According to HSE06, Ti2S2SeTe [Pm] has a D(E) averaged from about 0.2 eV below to about 0.2 eV above E$_F$ of 0.257 states/eV per atom.

When TiO2 (anatase, I41/amd) is measured, the smallest direct gap is 3.5 eV. At the HSE06 level, fluorite titanium dioxide shows a computed minimum direct band gap of 3.332 eV.

According to BLYP, intermetallic Sn$_8$Pb [I4/mmm] (remark: doubtful: it includes the strain energy of another functional's geometry) has a heat of formation of 0.30 eV per atom.

According to AM05, intermetallic Co$_2$AgCuAl$_6$ [P3m1] (at 3 GPa) has a D(E) averaged from about 0.2 eV below to about 0.2 eV above E$_F$ of 0.364 states/eV per atom.

According to rVV10, C$_6$H$_4$Br$_2$O$_2$Se [Pc] (remark: doubtful) has a conduction-band effective mass of 0.86 m_e.

At the HSE12 level, intermetallic Pd$_2$AuAgSn$_4$ [P-3m1] (+1.5% uniaxial strain along [0001]) shows a volume of 21.4 Å³ per atom.

At the revTPSS level, silicon pyrophosphate (SiP$_2$O$_7$) [P6$_3$/m] (+2% biaxial strain in the (0001) plane) shows a conduction-band effective mass of 0.53 m_e.

At the PET-MAD-S 1.6 (machine-learned potential) level, InAl$_3$BP$_5$ [R3m] shows a wavenumber of the lowest-lying optical phonon at the Brillouin zone centre (negative if imaginary) of 52.48 cm-1.

At the mTASK level, Ga4Al2N5P [Cm] (remark: doubtful) shows a hole effective mass m$_h$* harmonically averaged over directions of 0.436 m_e.

At the HSE06 level, the cesium cadmium titanium oxide Cs$_2$CdTiO$_4$ [I-4] shows a heat of formation of -2.10 eV per atom.

In the lab, Al (Fm-3m) shows a shear modulus of 25 GPa (approximate), a Young's modulus of 70 GPa (thin rod), a Poisson's ratio of 0.33 (>99.5% pure), a longitudinal speed of sound of 6.42 km/s (approximate) and a transverse speed of sound of 3.04 km/s (298 K). According to EAM (force field), α-aluminum has a Voigt–Reuss–Hill shear modulus of 32.25 GPa, a VRH Young's modulus of 85.41 GPa, an energy relative to the Pm-3n phase of -1.36 meV/atom, a Hill-averaged Poisson ratio of 0.324, a v$_L$ (polycrystal) of 6.735 km/s and a speed of sound (shear waves, polycrystal) of 3.434 km/s.

At the r2SCAN level, intermetallic W$_7$Co$_6$ [R-3m] shows a lattice parameter a of 4.769 Å, a cell parameter along the c axis of 25.74 Å, a ρ$_{calc}$ of 16.12 g cm⁻³, a ⟨d$_{NN}$⟩ of 2.473 Å, a minimum distance from Co to its nearest neighbors of 2.337 Å and a longest Co–X distance (X = first-shell neighbor) of 2.912 Å.

According to DD-RSH-CAM, NaBa$_2$O$_6$I [Fm-3m] has a computed band gap of 6.07 eV.

According to PBEsol, Ca$_2$LaPt$_2$PdGa$_3$ [Amm2] (at 3 GPa) has a volume of 19.3 Å³ per atom.

In experiments on unstrained WCo3 (P63/mmc), the volume is 11.69 Å³/atom (diffraction). According to EAM (force field), D019 WCo$_3$ [P6$_3$/mmc] (-2.4% biaxial strain in the (0001) plane) has a volume of 11.7 Å³ per atom.

According to mBJ, the aluminum lead zirconium oxide Al$_2$PbZrO$_6$ [R3] has a hole effective mass m$_h$* harmonically averaged over directions of 1.574 m_e.